According to PBE0@PBE, cubic potassium hexabromoplatinate(IV) has a calculated direct band gap of 2.807 eV.
According to HSE06@PBE, CaCdF2I2 (space group R-3m) has a calculated bandgap energy of 3.9 eV.
At the PBEsol level, S5 Se3 Sn4 (space group Cm, #8) shows a minimum distance from Se to its nearest neighbors of 2.685 Å and a longest center-to-vertex distance in the Se coordination polyhedron of 2.697 Å.
At the PBE+rVV10L level, a sheet of MoSnS2Te2 (on the lattice of MoReS2Te2) shows a density of states within about 0.2 eV of the Fermi energy of 0.447 states/eV per atom.
At the r2SCAN level, CuIn2SnO6 (copper indium tin oxide) (space group P-6m2, #187) (+1% biaxial strain in the (0001) plane) shows an atomic volume of 13 Å^3/atom.
According to PBE, Li2PbMoSe4 (lithium lead molybdenum selenide) (space group Pmm2, #25) (at 2 GPa) has a density of states within about 0.2 eV of the Fermi energy of 0.324 states/eV per atom, a spin polarization near EF of 25.75 % and a maximum atom-resolved spin moment of 1.312 Bohr magnetons.
According to PBE, a 2D sheet of calcium hydride iodide (on the lattice of CaHBr) has an IP of 6.4 eV.
According to MS2, S2 Se2 Ta1 W1 (space group P-6m2, #187) (+3.38% shear strain between [11-20] and [0001]) has a density of states within about 0.2 eV of the Fermi energy of 0.437 states/eV per atom.
According to PBE, Ge5 N8 Si1 (space group Pm, #6) has a length of lattice vector a of 8.039 Å, a lattice constant b of 3.081 Å, a cell parameter along the c axis of 8.054 Å, a density of 4.833 g cm⁻³, an average nearest-neighbor distance ⟨dNN⟩ of 1.821 Å and an interaxial angle β in the conventional cell of 119.9 deg.
According to HSE06, Ag6 Cr1 Ge1 S8 (space group Pm, #6) (-2% biaxial strain in the (010) plane) has a calculated bandgap energy of 0.7 eV.
At the PBE0 level, BiIr2NbS8 (bismuth iridium niobium sulfide) (space group Pmn21, #31) (+1% biaxial strain in the (001) plane) (remark: doubtful: the step to a band edge, which was taken from another method's bands, may not hold here) shows a calculated bandgap energy of 1.4 eV.
According to PBEsol, Lu2O3 (space group R-3c) has a calculated direct band gap of 3.956 eV. Experimentally, Lu2O3 (cubic, Ia-3) has a band gap of 5.8 eV.
According to PET-OMAD-S (machine-learned potential), As2 Ga3 P1 (space group Pmm2, #25) has a configurational energy (Pmn21 ordering taken as zero) of 0.420 meV atom⁻¹.
According to PBEsol, delta′-NbN (space group P63/mmc) has a lowest optical-branch frequency at the BZ center (negative for an imaginary mode) of 175.9 1/cm.
According to PBE, YRu2P2 (space group I4/mmm) (-1% uniaxial strain along [001]) has an atomic volume of 16 Å^3/atom.
According to PBE, LaYLu2O6 (space group R32) has an atomic volume of 14 Å^3/atom.
According to PBEsol+D3, AuInAsBr (space group P3m1) has a density of states within about 0.2 eV of the Fermi energy of 0.481 states/eV per atom and an average electron speed at the Fermi level of 3.511 10⁵ m/s.
According to SevenNet-0 (machine-learned potential), HfTa3O8 (hafnium tantalum oxide) (space group R-3, #148) (at 1.5 GPa) has an atomic volume of 11 Å^3/atom.
At the revPBE level, Al1 B2 N3 (space group Amm2, #38) (remark: doubtful) shows a reciprocal of the direction-averaged inverse hole effective mass of 1.095 m0.
At the MACE-MPA-0 (machine-learned potential) level, Ba2GaTaO6 (barium gallium tantalum oxide) (space group Fm-3m, #225) shows a heat of formation of -2.9 eV/atom.
According to PBE+U, F1 O4 Pb3 V1 (space group I4/mcm, #140) has an atomic volume of 16 Å^3/atom.
At the SevenNet-0 (machine-learned potential) level, Re2OsB2 (rhenium osmium boride) (space group P4/mbm, #127) (remark: without LO-TO splitting) shows a highest optical phonon frequency at Γ of 579 1/cm.
According to PBE, Na2OsS4 (space group P-62m) has a density of 4.195 g cm⁻³, an average nearest-neighbor distance ⟨dNN⟩ of 2.506 Å, a length of lattice vector a of 11.80 Å, a cell parameter along the c axis of 3.590 Å and an average distance from the S site to its first coordination shell of 2.370 Å.
According to PBE, Ba2BiTaO6 (barium bismuth tantalum oxide) (space group P4/mmm, #123) (at 6 GPa) has a ΔV/V0 of -4.826 %.
At the r2SCAN+rVV10 level, GeSb2S4 (space group R-3m) (+1% biaxial strain in the (0001) plane) shows a density of states within about 0.2 eV of the Fermi energy of 0.368 states/eV per atom, a strain energy of 2.116 meV atom⁻¹ and an average in-plane normal stress (+ tensile, − compressive) of 1.440 GPa.
According to PBEsol, BaSrTi2O6 (space group P4mm) (-1.5% biaxial strain in the (001) plane) has a static k value of 91. In experiments on unstrained Ba0.5Sr0.5TiO3 (alloy, Pm-3m), the static permittivity is 1077 (RLC bridge at 1 kHz).
According to PBE, BiInN2 (bismuth indium nitride) (space group R-3m, #166) has an atomic volume of 15 Å^3/atom.
At the PBE+D3(BJ) level, InTaCl8 (indium tantalum chloride) (space group P2, #3) (remark: doubtful) shows an electron effective mass m* of 2.18 m0.
At the PET-OMat-S (machine-learned potential) level, Ca3 Se1 Te2 (space group P-6m2, #187) shows an atomic volume of 31 Å^3/atom.
At the HSE06@PBE level, a 2D sheet of Pt1 S1 Se1 (+4.8% biaxial strain in its plane) shows a calculated direct band gap of 1.824 eV.
According to HSE06@PBE, skippenite (Bi2Se2Te) (space group R-3m, #166) has a calculated bandgap energy of 1.0 eV. Measurements on Bi2Se2Te (alloy, R-3m) find a band gap of 0.25 eV (ARPES at 10-80 K).
At the PBEsol level, Ba2SnTiO6 (barium tin titanium oxide) (space group Fm-3m, #225) (-1% uniaxial strain along [110]) shows an atomic volume of 13 Å^3/atom.